Crystal  Space group  Case  Method  Remark  Result  lab value
ZrO2  C2/m  -  SevenNet-0 (machine-learned potential)  -  formation energy -3.33 eV/atom  ZrO2 (baddeleyite, P21/c): formation enthalpy -262.7 kcal/mol
YScGa4N6  Cm  -0.8% biaxial strain in the (100) plane  DFT (r2SCAN)  -  theoretical band gap 3.14 eV  -
Rh3Si2  P-3m1  +2% biaxial strain in the (0001) plane  LAK  -  theoretical band gap 0.00 eV  -
hcp Co  -  -  DFT (PBEsol)  -  density of states within about 0.2 eV of the Fermi level 0.884 states/eV per atom; spin polarisation near the Fermi level -63.89 %; largest spin moment on one atom 1.649 μB  ordered moment 1.71 μB (powder, for Co)
ordered Ge0.25Si0.75  R3m  +2.4% biaxial strain in the (0001) plane  GFN1-xTB (tight binding)  -  theoretical band gap 0.29 eV  -
MgSiO3  C2/m  at 6 GPa  PBE0@PBE  -  theoretical band gap 7.38 eV  MgSiO3 (enstatite, Pbca) at ambient pressure: band gap 8.8 eV (300 K, normal-incidence specular reflectance)
GeRuSi  F-43m  -  DFT (PBE)  -  density of states within about 0.2 eV of the Fermi level 0.771 states/eV per atom; mean Fermi velocity 4.800 10⁵ m/s  -
Zr2Ta2WRe  C2/m  -  SevenNet-l3i5 (machine-learned potential)  -  formation energy -0.20 eV/atom  -
AgCoAs2O7  P21  -  DFT (r2SCAN)  -  net magnetic moment 0.31 μB/atom  -
ordered Mg0.25Zn0.75O  Pm  -  DFT (r2SCAN)  -  volume 11.9 Å³/atom  -
Cu2Mn2AsP  P4mm  -  DFT (PBEsol)  not the ground state  volume 12.3 Å³/atom  -
LiZr2NiIn  Cmmm  +0.5% biaxial strain in the (001) plane  DFT (PBE)  -  density of states within about 0.2 eV of the Fermi level 0.860 states/eV per atom; energy relative to the unstrained cell 0.190 meV/atom; mean in-plane stress, positive in tension 0.389 GPa  -
VNb2TaC4  R3m  +1.5% uniaxial strain along [0001]  DFT (r2SCAN)  -  theoretical band gap 0.00 eV  -
NbAl  P-6m2  -  PET-OMat-S (machine-learned potential)  -  lowest optical phonon at the zone centre (negative if imaginary) 203.2 cm⁻¹  -
NiO8Cl2  -  2D form, +1% biaxial strain in its plane  DFT (r2SCAN)  -  net magnetic moment 0.18 μB/atom  -
Ge2SSe  P1  -  rVV10  -  bulk modulus 29 GPa  -
ordered Ga0.5Al0.5P  P-4m2  -  DFT-LDA  -  lowest optical phonon at the zone centre (negative if imaginary) 117.7 cm⁻¹  -
TiTaNbRu3  Amm2  -  DFT (PBE)  -  density of states within about 0.2 eV of the Fermi level 0.780 states/eV per atom  -
MoNbTi2O8  C2/m  at 8 GPa  r²SCAN+rVV10  -  density of states within about 0.4 eV of the Fermi level 0.214 states/eV per atom; spin polarisation near the Fermi level 45.60 %; largest spin moment on one atom 2.067 μB  -
Ba2ZrPbO6  P4/mmm  -3% uniaxial strain along [001]  PW91  -  energy relative to the unstrained cell 10.21 meV/atom; uniaxial stress, positive in tension -7.165 GPa  -
TiSnO  P3m1  -  MACE-MPA-0 (machine-learned potential)  doubtful: it relaxed to a cell whose proportions differ from the given one's by over 8%  formation energy -1.60 eV/atom  -
cubic perovskite CsCdF3  Pm-3m  +3.6% shear strain between [001] and [110]  HSE06@PBE  -  theoretical band gap 5.21 eV  -
half-Heusler ZrCoAs  -  -  hybrid DFT (HSE06)  -  theoretical smallest direct gap 2.849 eV  -
sphalerite (ZnS)  -  -  B3LYP  -  theoretical band gap 3.75 eV  band gap 3.6 eV (β, 0 K)